Computed values

| formula | space group | system | observed | theory | remark | result |
|---|---|---|---|---|---|---|
| delafossite AgInO2 | R-3m | Re substituting for Ag, 1 in 7 | - | r²SCAN | - | total magnetization of the cell 4.074 μB |
| Ti₈O₁₅ | P-1, triclinic | N_O (site 14 of 15), 1 in 30 | - | GGA-PBEsol | - | electronic DOS in a window of about ±0.4 eV centered on the Fermi energy 0.465 states/eV per atom; total magnetization of the cell 0.000 μB; maximum local spin moment 0.000 μB |
| Ca₂SF₂ | - | film, in (11-20) orientation,, about 10 Å thick (on the ordered crystal's own axes), with Sr for the outermost Ca | - | GGA-PBEsol | - | electron affinity χ 1.2 eV |
| ordered WSe₀.₅Te₁.₅ | Cm, monoclinic | - | - | optB88-vdW | - | calculated largest gap near E_F 0.841 eV; calculated E_LUMO − E_HOMO 0.841 eV |
| WSe6ICl6 | P-1 | P substituting for Se (site 3 of 3), 1 in 12 | - | DFT-LDA | - | electronic DOS in a window of about ±0.4 eV centered on the Fermi energy 0.528 states/eV per atom |
| AuZn5 | P-62m | (10-10) surface, 8.2 Å film | - | vdW-DF2 | doubtful | electronic DOS in a window of about ±0.2 eV centered on the Fermi energy 0.385 states/eV per atom |
| HfTa₂WSi₂ | Fmm2, orthorhombic | Hf_W⁰, 36-atom cell | - | HSE | - | electronic DOS in a window of about ±0.4 eV centered on the Fermi energy 0.440 states/eV per atom |
| KH₈N₃ | C222₁, orthorhombic | V_H⁰ (site 1 of 4), 48-atom cell | - | DFT-LDA | - | calculated E_LUMO − E_HOMO 0.188 eV |
| Ta₅Al₃ | Cmmm, orthorhombic | Ti_Ta (site 1 of 3), 1 in 20 | - | optB86b-vdW | - | electronic DOS in a window of about ±0.4 eV centered on the Fermi energy 0.648 states/eV per atom |
| Mn₂FeGa | Fm-3m, cubic | - | Mn2FeGa (tetragonal Heusler (D0_22-type), I4/mmm): saturation moment per atom = 0.1775 μB (5 K, magnetometry) | GGA-PBEsol | - | total magnetic moment per atom 1.8 μ_B/atom |
| KHoS₂(11-20) slab | R-3m, rhombohedral | 6.0 Å film | - | GGA-PBEsol | not the ground state | electron affinity χ 3.8 eV |
| Cs₂Li₃GaO₄ | Ibam, orthorhombic | V_Li⁰ (site 1 of 2), 40-atom cell | - | RS-DDH | - | total magnetization of the cell 1 μB; maximum local spin moment 0.207 μB |
| ordered Ti₂Ge₀.₅Si₀.₅(101) slab | P4/mcc, tetragonal | 9.6 Å film | - | HSE | - | calculated bandgap 0.0 eV |
| Ti₄C₂AsP(11-20) slab | P-6m2, hexagonal | 6.3 Å film | - | HSE | - | calculated bandgap 0.0 eV |
| ScCr₂AlS₆ | R3, rhombohedral | Cd_Al, 1 in 4 | - | r2SCAN+rVV10 | - | total magnetization of the cell 23 μB; maximum local spin moment 2.865 μB |
| FePd₄Pt₄ | C2/m, monoclinic | - | - | TASK | - | total magnetic moment per atom 0.7 μ_B/atom |
| Ta₄AlB₁₀ | P6/mmm, hexagonal | Nb_Ta (site 1 of 2), 25% Nb | - | r²SCAN | - | lattice constant a 3.054 Å; c-axis length 16.82 Å; average nearest-neighbor distance at the 12-coordinate dopant site 2.476 Å; ΔV/V (per-atom volumes) 0.285 % |
| PbSn2Te3 | Immm | (010) surface, 15.9 Å film | - | HISS+SOC | - | calculated bandgap 0.2 eV |
| Sc₃Ga | Pm-3m, cubic | V_Ga⁰, 32-atom cell, Sc-rich | - | GAM | doubtful: it includes the strain energy of another functional's geometry | defect formation energy 3.1 eV |
| PtNi₃O₆ | R3, rhombohedral | - | - | GGA-PBEsol | - | maximum local spin moment 1.258 μB |
| Mo₄Cr₃(100) slab | I4/mmm, tetragonal | 6.0 Å film | - | HSE | - | electronic DOS in a window of about ±0.2 eV centered on the Fermi energy 0.687 states/eV per atom |
| ordered Zr₀.₈Ti₀.₂In | P4/mmm, tetragonal | V_Ti⁰, 40-atom cell | - | r²SCAN | - | electronic DOS in a window of about ±0.4 eV centered on the Fermi energy 0.591 states/eV per atom |
| yttrium oxide (Y₂O₃) | R-3c, rhombohedral | - | Y2O3 (Ia-3): band gap = 5.8 eV | HSEsol | - | calculated bandgap 6.0 eV |
| barium disilicide (BaSi₂) | P6/mmm, hexagonal | Mg_Si, 1 in 24 | - | r2SCAN+SOC | doubtful: the cells may differ in a second way, such as a distortion that only some of them made, so their differences needn't come from the stated change | electronic DOS in a window of about ±0.4 eV centered on the Fermi energy 0.443 states/eV per atom |
| La2RuIr3 | P63/mmc | (10-10) surface, 9.4 Å film | - | GGA-PBEsol | - | surface energy σ 1.8 J m-2 |
| AuCuIn₂Sn₄ | P3m1, trigonal | In_Sn⁰ (next to 3 Cu), 32-atom cell | - | DFT-LDA | - | electronic DOS in a window of about ±0.4 eV centered on the Fermi energy 0.451 states/eV per atom |
| Sr4NiO6 | R-3c | - | - | DFT-LDA | - | calculated largest gap near E_F 1.979 eV; calculated E_LUMO − E_HOMO 1.038 eV |
| ScPd₁₄Zn | P4/mmm, tetragonal | Au_Pd (site 2 of 5), 7.14% Au | - | HSE | - | electronic DOS in a window of about ±0.4 eV centered on the Fermi energy 0.666 states/eV per atom |
| TiNi₅Cu₂(100) slab | I4/mmm, tetragonal | 7.2 Å film | - | GGA-PBEsol | - | electronic DOS in a window of about ±0.2 eV centered on the Fermi energy 0.793 states/eV per atom |
| YScAgIn | F-43m | neutral Sc-on-Y antisite, 32-atom cell | - | r²SCAN | - | electronic DOS in a window of about ±0.4 eV centered on the Fermi energy 0.735 states/eV per atom |
| Ti₅In₂Sb(100) slab | I4/mmm, tetragonal | 4.1 Å film | - | r²SCAN | - | surface energy σ 1.4 J m-2 |
| WReS₄ | Pmmn, orthorhombic | 2D form, 3 layers | - | r2SCAN+rVV10 | - | cleavage energy E_cl 0.4 J m-2 |